ordered GaTe0.5Se0.5, 2D slab, two layers, turned 180°, Se over Ga; PBEsol+D3(BJ) (remark: doubtful); electron affinity 3.9 eV
zinc-blende GeC (space group F-43m); TASK; hole mass (harmonic mean over directions) 0.309 m_e
C15 Cr2Nb (space group Fd-3m, No. 227); r²SCAN; energy of formation 0.2 eV/atom; vs experimental value: formation enthalpy -20.9 kJ/mol
rhombohedral perovskite potassium niobate; LDA; computed band gap 2.5 eV
ordered Si0.5Sn0.25Ge0.25 (space group P-4m2, No. 115), 1 + 1 superlattice; vdW-DF-C09; volume 25 Å³/atom
Fe4Pt6CoNi (space group P4/mmm), 1 + 1 superlattice; GGA-PBEsol; energy of formation -0.2 eV/atom
BaSb2 (space group P2_1/m, No. 11); LDA; density of states within about 0.4 eV of the Fermi level 0.242 states/eV per atom
AuCuS2F2 (space group P2/c, No. 13), 2 + 2 superlattice; r²SCAN+D3(BJ); density of states within about 0.4 eV of the Fermi level 0.344 states/eV per atom
Cr3Fe3N2 (space group P321), 1 + 1 superlattice; PBEsol+DMFT; largest lasting moment of a d shell in the paramagnet 1.086 μB; largest instantaneous moment of a d shell 2.126 μB; mass enhancement of the quasiparticles 2.171
NiZr4 (space group I4/m, No. 87); MACE-MPA-0 (machine-learned potential); volume 21 Å³/atom
Sc2AgCuS4 (space group I-4, No. 82), 1 + 1 superlattice; HSE; median energy of the optical transitions 6.134 eV
Ca2CdZnSe4 (space group Pmm2); WC (remark: doubtful: it includes the strain energy of another functional's geometry); energy of formation -1.1 eV/atom
ordered Cd0.5Hg0.5Se (space group P-4m2, No. 115), 1 + 1 superlattice; GGA-PBEsol; bulk modulus 52 GPa
HfZrB4 (space group P6/mmm), 1 + 1 superlattice; optB88-vdW; energy of formation -1.0 eV/atom
AuLaO3 (space group Ama2, No. 40); MACE-MPA-0 (machine-learned potential); volume 16 Å³/atom; vs experimental value: AuLaO3 (Pbcm): volume 15.02 Å³/atom (diffraction)
HfZrCN (space group P-6m2), 2 + 2 superlattice; PET-OMat-S (machine-learned potential); energy of formation -1.4 eV/atom
CuPdTi2Hf2 (space group Cmmm, No. 65), 1 + 1 superlattice; r²SCAN; mean distance from Ti to its 12 nearest neighbours 2.934 Å
NiCoW2 (space group I4/mmm, No. 139); GGA-PBEsol; net moment 0.1 μB/atom
ZrSnS2TeSe (space group Pm), 2 + 2 superlattice; rVV10; energy of formation -0.8 eV/atom
ordered Mo0.5W0.5O3 (space group P3, No. 143), 1 + 1 superlattice; PET-MAD-S 1.6 (machine-learned potential); elastic Debye temperature 432.9 K
Ga3In3As2Sb4 (space group C222, No. 21), 2 + 2 superlattice; r²SCAN; energy of formation 0.0 eV/atom
AgAu (space group Pbcm), 2 + 2 superlattice; LDA; density of states within about 0.4 eV of the Fermi level 0.297 states/eV per atom
Cu2AuGaSe2S2 (space group Fmm2), 1 + 1 superlattice; MACE-MPA-0 (machine-learned potential); bulk modulus 64 GPa
NbZrC (space group P3m1, No. 156), 1 + 1 superlattice; r²SCAN; volume 15 Å³/atom